* In2Ga3AlAs6 in P1, +2.4% biaxial strain in the (001) plane: PBE0@PBE calculated E_g^dir 1.288 eV
* Hf₂AlC MAX phase in P6₃/mmc: MACE-MPA-0 (machine-learned potential) lowest zone-centre optic mode frequency (negative when imaginary) 51.62 1/cm
* beta-NbNO, biaxially strained by +1.5% in the (001) plane: r²SCAN+rVV10 (remark: doubtful) directionally averaged hole effective mass (harmonic mean) 1.192 m0
* Lu₂InGaO₆ in P3̄m1: DFT (PBE) E_f -2.3 eV atom⁻¹
* ZnGaAlO₄ in Imma: LAK (remark: doubtful: it includes the strain energy of another functional's geometry) E_f -2.5 eV atom⁻¹
* ScCdInO4 in Imma, +3% uniaxial strain along [100]: DFT (PBE) (remark: doubtful) directionally averaged hole effective mass (harmonic mean) 2.038 m0
* EuAg3 in Fm-3m: DFT (PBEsol) net spin moment 1.7 μB/atom
* Mg₃Cd₃Cu₂O₈ in Pmm2: DFT (PBE) crystal density 6.069 g/cc, average nearest-neighbour interatomic distance 2.089 Å, a-axis lattice constant 3.100 Å, lattice parameter b 9.180 Å, cell length c 6.395 Å, avg. NN distance at the Cu site (6 neighbors) 2.242 Å
* silicon(IV) oxide in C2/c: non-SCC DFTB (tight binding) volume 14 Å³ per atom [experimental value: volume 17.22 Å³/atom (diffraction)]
* thallium pyrovanadate in P3̄m1, +2% uniaxial deformation along [11̄00]: DFT (PBE) mean ε_trans -0.652 %
* iron monoselenide in P6₃/mmc, +0.75% uniaxial deformation along [11̄00]: DFT-LDA DOS within ~0.2 eV of E_F 1.103 states/eV per atom, average electron speed at the Fermi level 2.665 10⁵ m/s, spin polarization near the Fermi level -28.46 %, highest spin moment of any atom 1.579 μ_B
* InGaAl₂Sb₄ in P3m1, biaxially strained by -2% in the (0001) plane: DFT (PBEsol) volume 30 Å³ per atom
* SrVSb₂ in I4/mmm, biaxially strained by -0.5% in the (110) plane: DFT (PBEsol) a-axis lattice constant 4.186 Å, cell length c 23.58 Å, crystal density 6.143 g/cc, average nearest-neighbour interatomic distance 2.914 Å, minimum first-shell coordination distance d_min of Sb 2.713 Å, longest Sb bond length in the first coordination shell 2.973 Å
* Cu3CSe in Amm2: PET-MAD-S 1.6 (machine-learned potential) volume 13 Å³ per atom
* Tl₃BrI₂ in P4/mmm: DFT (PBEsol) volume 34 Å³ per atom
* AuAg₃In₂ in P6̄m2, biaxially strained by +1.2% in the (0001) plane: DFT-LDA calculated band gap 0.0 eV
* Sb₂Sr₂CaFe₂O₈ in I4/mmm: r²SCAN+rVV10 (remark: doubtful) E_f -2.0 eV atom⁻¹
* calcium ruthenium trioxide in I4/mcm, using the SrRuO₃ cell parameters: DFT (PBEsol) DOS within ~0.2 eV of E_F 0.633 states/eV per atom, spin polarization near the Fermi level -30.63 %, highest spin moment of any atom 0.918 μ_B
* CdSiSeTe₂, freestanding sheet, -1% in-plane uniaxial strain perpendicular to the shortest lattice vector: DFT (PBEsol) (remark: doubtful) DOS within ~0.2 eV of E_F 0.358 states/eV per atom
* YGa₂Al₃N₆ in P3m1, biaxially strained by +3% in the (112̄0) plane: HSE06@PBE calculated band gap 2.8 eV
* CdMnTe2 in Cm: vdW-DF2 electron effective mass 0.13 m0
* MnTe in Fm-3m, +0.5% biaxial strain in the (111) plane: DFT (PBEsol) (remark: not the ground state) calculated band gap 0.0 eV [experimental value: unstrained MnTe (NiAs type, P63/mmc): band gap 1.3 eV]
* ordered ZnS₀.₅Se₀.₅ in P3m1, 1 GPa: Stillinger-Weber (force field) (remark: without LO-TO splitting) maximum zone-center phonon frequency (no LO-TO splitting) 464 1/cm
* spinel Y₂CdS₄ in Fd3̄m, 0.5 GPa: DFT-LDA directionally averaged hole effective mass (harmonic mean) 0.449 m0